Benchmark for PuGa3 (P63/mmc)

### Density
| source | value | notes |
|---|---|---|
| r²SCAN | 9.65 g/cm³ | calculated |
| experiment | 9.48 g/cm³ | Ni3Sn type, X-ray |

### Band gap
| source | value | notes |
|---|---|---|
| r²SCAN | 0.00 eV | calculated |
| experiment | 0 eV | a metal, no gap |